Calculated properties

We ran r2SCAN+U on rhombohedral NiAgCl3 (R3c) and found that its mass per unit volume is 4.52 g/cc and its energy relative to the most stable decomposition products is 64 meV/atom. When Be3O2F2 (Pmc21) is calculated with r2SCAN+rVV10, the mass per unit volume is 2.89 g/cc, the energy relative to the most stable decomposition products is 33 meV/atom and the cohesive energy per atom is 5.94 eV/atom. We ran HSEsol on cubic silver bromide (F-43m) and found that its heat of formation is -0.5 eV/atom. In experiments on AgBr (Fm-3m), the formation enthalpy is -100.4 kJ/mol (298.15 K). When monoclinic Cr3Cs4Br2Cl10 (Cm) is calculated with r2SCAN+U, the mass per unit volume is 3.60 g/cc and the energy relative to the most stable decomposition products is 32 meV/atom. We ran r2SCAN meta-GGA on trigonal Mn2MgN3 (P3112) and found that its heat of formation is -0.7 eV/atom. When rhombohedral SiOS (R-3) is calculated with r2SCAN meta-GGA, the volume per atom is 19 Å3/atom. We ran r2SCAN meta-GGA on monoclinic GaNaCs2F6 (C2/m) and found that its net spin moment is 0.0 μB/atom. We ran r2SCAN meta-GGA on orthorhombic AlCoSi (Cmce) (spin polarisation off) and found that its mass per unit volume is 4.76 g/cc, its cohesive energy per atom is 4.66 eV/atom and its electronic DOS g(EF) is 0.202 per eV per atom. When orthorhombic AlNaK2Sb2 (Ibam) is calculated with DFT (PBE), the calculated smallest direct gap is 1.23 eV. When KCuTe2 (P4/nmm) is calculated with r2SCAN meta-GGA, the volume per atom is 30 Å3/atom. We ran r2SCAN meta-GGA on GeO2 (R32) and found that its volume per atom is 22 Å3/atom. In experiments on GeO2 (P42/mnm), the volume is 9.23 Å³/atom (diffraction). We ran r2SCAN meta-GGA on orthorhombic HgK2S2 (Pbcm) and found that its mass per unit volume is 3.68 g/cc, its energy relative to the most stable decomposition products is -54 meV/atom and its cohesive energy per atom is 2.63 eV/atom. When TiVNiBe (F-43m) is calculated with r2SCAN meta-GGA, the maximum local magnetic moment is 2.09 Bohr magnetons, the net magnetization is 0.71 T, the absolute DOS spin polarization at EF is 100 % and the energy of the lowest non-ferromagnetic order relative to the ferromagnetic state is 109 meV per magnetic atom. When orthorhombic cesium strontium bromide (Cmcm) is calculated with HSE06 hybrid DFT, the calculated band gap is 5.8 eV. We ran a test of r2SCAN+U+rVV10's magnetic order (no splitting calculated) on wurtzite CoO (P63mc) and found that its HSE06 mean altermagnetic band splitting is 0.000 eV. We ran r2SCAN+U on MgFeCl4 (Fdd2) and found that its largest altermagnetic splitting between spin-up and spin-down bands is 0.30 eV, its avg. altermagnetic splitting ΔE_avg is 0.042 eV and its altermagnetic (AM) stabilisation energy ΔE = min(E_non-AM) − min(EAM) is 1.6 meV per magnetic atom. We ran r2SCAN+rVV10 on orthorhombic TiCs2S3 (Cmcm) and found that its calculated dE_g/d ln V is 1.71 eV, its bandgap shift per unit pressure is -58.7 meV per GPa and its calculated direct-gap volume deformation potential aV is 1.72 eV. We ran r2SCAN+rVV10 on rhombohedral Sn2LuTlS4 (R3m) (spin polarisation off) and found that its volume per atom is 25 Å3/atom. When trigonal CsFeS2O8 (P-3m1) is calculated with r2SCAN+U, the net spin moment is 0.0 μB/atom. When cubic RuMg3P2 (Pn-3m) is calculated with DFT (PBE), the volume per atom is 17 Å3/atom. When Li2MnOSe (P42/mmc) is calculated with r2SCAN meta-GGA, the heat of formation is -1.6 eV/atom. We ran r2SCAN+U on monoclinic nickel(III) oxide (C2/m) and found that its heat of formation is -0.9 eV/atom. In experiments on Ni2O3 (phase not stated), the formation enthalpy is -489.5 kJ/mol. When orthorhombic NaK2S3 (Amm2) is calculated with r2SCAN+rVV10, the mass per unit volume is 2.01 g/cc, the energy relative to the most stable decomposition products is 30 meV/atom and the cohesive energy per atom is 3.10 eV/atom. When cubic potassium tetraselenotungstate (Fd-3m) is calculated with r2SCAN meta-GGA, the volume per atom is 81 Å3/atom.